Computed values

- BaBiFZn [P4/nmm]: SCAN+rVV10 formation energy per atom -1.90 eV per atom
- platinum silicide [P4/nmm]: PET-OMat-S (machine-learned potential) formation energy per atom -0.59 eV per atom [measured: PtSi (Pnma): formation enthalpy = -120 kJ/mol (298.15 K)]
- AlFe2Zr2 [Immm], +1.5% uniaxial strain parallel to [100]: HSE12 theoretical bandgap energy 0.00 eV
- 1T-PtSe2 [P-3m1], +1.5% shear strain between [11-20] and [0001]: optB88-vdW (remark: without LO-TO splitting) maximum zone-center phonon frequency (no LO-TO splitting) 216 cm⁻¹
- Co2MgNNi [P4/mmm]: HSE (remark: doubtful: the cell isn't fully relaxed) theoretical bandgap energy 0.00 eV
- ZrTiSi [P-62m]: PBEsol+DMFT highest long-lived on-site d-electron moment in the paramagnetic (PM) phase 0.133 μB, largest instantaneous d-shell magnetic moment 1.631 μB, quasiparticle mass renormalisation 1.106
- MnRh [Pm-3m]: r2SCAN+rVV10 average DOS within approximately ±0.2 eV of the Fermi level 0.823 states/eV per atom, average electron speed at the Fermi level 3.999 10⁵ m/s, spin polarisation near the Fermi level 70.89 %, largest single-site spin moment (m_max) 3.693 μB [measured: MnRh (tetragonal CuAu (L1_0) type, P4/mmm): ordered moment = 2.3 μB (for Mn, 77 K, neutron diffraction)]
- Cs2Sb2SeTe3 [P1]: MACE-MPA-0 (machine-learned potential) K_0 7 GPa